[PET-OMat-S (machine-learned potential)] hexagonal CoFe₂Ni (P-6m2): formation enthalpy = 0.04 eV per atom
[DFT (PBE)] NbMoCo6 (P-6m2): formation enthalpy = -0.13 eV per atom
[DFT (PBE)] tetragonal Ti₂ZrSr₃O₉ (P4/mmm): formation enthalpy = -3.15 eV per atom
[DFT (PBE)] orthorhombic NiPtPdFe (Pmmm) (remark: doubtful: it includes the strain energy of another functional's geometry): formation enthalpy = -0.13 eV per atom
[optB88-vdW] L10 FeNi (remark: doubtful: it includes the strain energy of another functional's geometry): formation enthalpy = -0.05 eV per atom
[PBE+U] tetragonal AgV₂Ba₂O₆ (I4/mmm): formation enthalpy = -2.00 eV per atom
[DFT (PBE)] trigonal Sn₆NiCo₂ (P-3m1) (remark: doubtful: it includes the strain energy of another functional's geometry): formation enthalpy = -0.05 eV per atom
[r2SCAN+SOC] trigonal Hg₆SeS₂Te₃ (P31m): formation enthalpy = -0.21 eV per atom
[DFT (PBE)] Ti3CrN4 (Pm-3m) (remark: doubtful: it includes the strain energy of another functional's geometry): formation enthalpy = -1.37 eV per atom
[DFT (PBEsol)] hexagonal AlAu₂ (P6₃/mmc): formation enthalpy = -0.30 eV per atom; vs experiment: AlAu2 (γ): formation enthalpy -104.7 kJ/mol
[SevenNet-0 (machine-learned potential)] In2GaAlSb4 (P3m1): formation enthalpy = -0.13 eV per atom
[DFT (r2SCAN)] orthorhombic Al₂InSb₃ (Imm2): formation enthalpy = -0.25 eV per atom
[vdW-DF2] rhombohedral SnSi₆Ge₇ (R3) (remark: doubtful: it includes the strain energy of another functional's geometry): formation enthalpy = 0.14 eV per atom
[revPBE] rhombohedral AsNiO₃ (R-3c) (remark: not the ground state): formation enthalpy = -0.48 eV per atom
[DFT (LDA)] cubic Li₄Ag₃NaS₄ (P-43m): formation enthalpy = -0.86 eV per atom
[DFT (PBEsol)] monoclinic PdPt₂CoSi₄ (Pm): formation enthalpy = -0.70 eV per atom
[DFT (PBEsol)] L12 PtFe₃: formation enthalpy = -0.04 eV per atom
[PET-MAD-S 1.6 (machine-learned potential)] Cd2SSe (P3m1): formation enthalpy = -0.79 eV per atom
[DFT (PBEsol)] orthorhombic NiCoGeSi (Pmn2₁): formation enthalpy = -0.48 eV per atom
[DFT (PBE)] trigonal TiZrHfN₃ (P3m1) (remark: doubtful: it includes the strain energy of another functional's geometry): formation enthalpy = -1.68 eV per atom
[DFT (r2SCAN)] LaGa2 (P6/mmm): formation enthalpy = -0.83 eV per atom; vs experiment: formation enthalpy -207.6 kJ/mol, or -0.7172 eV/atom (298 K, direct synthesis calorimetry)
[AM05] hexagonal MnP (manganese phosphide) (P6₃/mmc) (remark: doubtful: it relaxed to a cell whose proportions differ from the given one's by over 8%): formation enthalpy = -0.57 eV per atom; vs experiment: MnP (Pnma): formation enthalpy -96.3 kJ/mol (powder)
[DFT (PBEsol)] tetragonal CoRuSi₂ (P4/mmm): formation enthalpy = -0.60 eV per atom
[SevenNet-0 (machine-learned potential)] orthorhombic Al₃CuNiRu (Cmcm) (remark: doubtful: it relaxed to a cell whose proportions differ from the given one's by over 8%): formation enthalpy = -0.46 eV per atom
[SevenNet-0 (machine-learned potential)] tetragonal InAsAl₂N₄ (P-42m): formation enthalpy = -0.44 eV per atom
[SCAN] Ni2Pd (P-3m1) (remark: doubtful): formation enthalpy = 0.06 eV per atom
[DFT (r2SCAN)] orthorhombic Sn₂Cu₃Au₃ (Amm2): formation enthalpy = 0.03 eV per atom
[rev-vdW-DF2] hexagonal Mo₃NbSe₈ (P-6m2): formation enthalpy = -0.72 eV per atom
[DFT (LDA)] tetragonal Ni₆CoMn (P4/mmm) (remark: doubtful: it includes the strain energy of another functional's geometry): formation enthalpy = 0.01 eV per atom
[vdW-DF2] hexagonal CdSnS₂ (P-6m2): formation enthalpy = -0.54 eV per atom
[SevenNet-0+D3(BJ) (machine-learned potential)] monoclinic Sb₄OSe₄Te (Cm): formation enthalpy = -0.34 eV per atom
[DFT (r2SCAN)] rhombohedral Pb₂GeSn (R3m) (remark: doubtful: it includes the strain energy of another functional's geometry): formation enthalpy = 0.19 eV per atom